| crystal | space group | functional | volume [Å³/atom] | experiment |
|---|---|---|---|---|
| CaV(BO3)2 | P-1 | r2SCAN meta-GGA | 10.3 | - |
| Gd2CdSb4 | P-4m2 | r2SCAN meta-GGA | 28.5 | - |
| ordered spinel lithium pentaferrite | - | r2SCAN+U | 10.4 | volume 10.32 Å³/atom (diffraction) |
| Ca2NiZn6 | R-3m | DFT (PBE) | 17.9 | - |
| AgS3I | Pmna | r2SCAN+rVV10 | 25.5 | - |
| Sr3Ca3Cd2 | P4/mmm | r2SCAN meta-GGA | 39.8 | - |
| CaAl2Si2-type BaMg2As2 | P-3m1 | HSEsol | 26.3 | - |
| Li2BN2 | Immm | r2SCAN meta-GGA | 11.6 | - |
| Fe2O(BO3) | Pnma | r2SCAN meta-GGA | 9.7 | Fe2O(BO3) (P21/c): volume 9.83 Å³/atom (diffraction) |
| rock-salt thallous iodide | - | r2SCAN meta-GGA | 43.9 | TlI (Pm-3m): volume 36.99 Å³/atom (diffraction) |
| BaY2MnS5 | I4/mcm | r2SCAN meta-GGA | 22.6 | - |
| FeCoPt | P-3m1 | r2SCAN meta-GGA | 13.1 | - |